formula; space group; case; theory; remark; result; expt.
WMo3S4Se4; P3m1; neutral vacancy on the molybdenum sublattice (next to 3 S and 3 Se), 36-site supercell, all Δμ = 0 relative to the elemental phases; PBE+D3(BJ); -; E_f 5.73 eV; -
MnP-type CrP; Pnma; (001) surface, 5.9 Å film; r2SCAN; doubtful; D(E) averaged from about 0.2 eV below to about 0.2 eV above EF 1.184 states/eV per atom; -
Na6MnTe4; P63mc; antimony replacing tellurium (7-fold site), 12.5% Sb doping; PBEsol; -; "a-axis length 10.06 Å; c 7.361 Å; mean shortest interatomic distance from the doping site 2.597 Å; ΔV/V (per-atom volumes) -1.245 %"; -
HfTaNbC3; Imm2; -; RPBE; -; D(E) averaged from about 0.4 eV below to about 0.4 eV above EF 0.290 states/eV per atom; -
(110)-oriented B2 TiRu surface; Pm-3m; d_slab = 6.5 Å; PBE; -; D(E) averaged from about 0.2 eV below to about 0.2 eV above EF 0.769 states/eV per atom; -
CoAg3; Pm-3m; -; PBEsol; -; B0 130 GPa; -
Ga2TeSe; R3m; two-dimensional crystal, 1L; revPBE+D3(BJ); doubtful; ionization potential (IP) 4.97 eV; -
(001)-oriented PtSnS surface; P213; d_slab = 9.2 Å; PBEsol; -; EA 4.58 eV; -
Al4AsP3; P-43m; -; HSE06; doubtful: it includes the strain energy of another functional's geometry; mixing energy relative to AlAs and AlP in the F-43m structure 6.721 meV/atom; -
K4I2BrCl; I4/mmm; -; PBEsol; -; "mean high-frequency relative permittivity 3.098; long-wavelength refractive index n∞ averaged over polarisation directions 1.760; Δn (ne − no) 0.018"; -
Si5C; I-4m2; neutral vacancy on the carbon sublattice, Si-rich environment, 30 atoms per supercell; PET-MAD-S 1.6 (machine-learned potential); -; E_f 2.50 eV; -
Ba2LaTaO6; C2/m; -; PBEsol; -; theoretical lowest direct bandgap 3.799 eV; -
NbMoAl10; R-3; -; rev-vdW-DF2; -; D(E) averaged from about 0.4 eV below to about 0.4 eV above EF 0.224 states/eV per atom; -
(001)-oriented SrMgO2 surface; Pnma; d_slab = 16.3 Å; PBEsol; -; "average nearest-neighbor distance 2.112 Å; slab thickness d between the centres of the outermost atoms 15.06 Å; shortest nearest-neighbor distance 1.874 Å"; -
W3Ni; Pm-3m; (111) surface, 8.9 Å film; PBE; doubtful: it includes the strain energy of another functional's geometry; surface energy γ 2.78 J m-2; -
Cs2SnBr2I4; I4/mmm; (101) surface, 6.8 Å film; vdW-DF2; -; EA 5.03 eV; -
CdAs2O6; P-31m; -; MACE-MPA-0 (machine-learned potential); -; volume per atom 11.7 A^3/atom; volume = 10.91 Å³/atom (293 K, diffraction)
TiNb3Al2C2; P3m1; neutral vacancy on the aluminum sublattice (next to 6 Al and 6 Nb), 32-atom host supercell; PBE; -; "average outward displacement of the defect's nearest neighbors -0.015 Å; maximum host-atom displacement Δr_max 0.078 Å"; -
4H-ZnS; -; ε_biaxial = +1.6%, strain plane (0001); PBEsol; -; "theoretical max. energy gap near EF 1.991 eV; theoretical ε(lowest unoccupied) − ε(highest occupied) 1.991 eV"; unstrained ZnS (4H, P63mc): band gap = 3.85 eV
Sc4AlN5; Immm; (010) surface, 6.6 Å film; r2SCAN; -; "average nearest-neighbor distance 2.155 Å; slab thickness d between the centres of the outermost atoms 4.444 Å; shortest nearest-neighbor distance 2.026 Å"; -
(100)-oriented IrCo4 surface; C2/m; d_slab = 7.3 Å; PBE; -; "average nearest-neighbor distance 2.445 Å; slab thickness d between the centres of the outermost atoms 6.219 Å; shortest nearest-neighbor distance 2.410 Å"; -
Ba2SrPbO; P4/mmm; zirconium replacing strontium, +3.6% equibiaxial strain parallel to (001), Zr doping level 25%; PBE0; doubtful: differences from other cells or methods may come from unequal k-meshes, smearings or other settings; "total spin magnetic moment of the cell 2 μ_B; largest atomic spin magnetic moment 0.771 μ_B"; -
ScBiSb2Te6; -; two-dimensional crystal; PBEsol; doubtful; ionization potential (IP) 4.87 eV; -
TaMoSe4; P-6m2; neutral vacancy on the selenium sublattice (next to 3 Mo), 24-site supercell, all Δμ = 0 relative to the elemental phases; rev-vdW-DF2; -; E_f 3.29 eV; -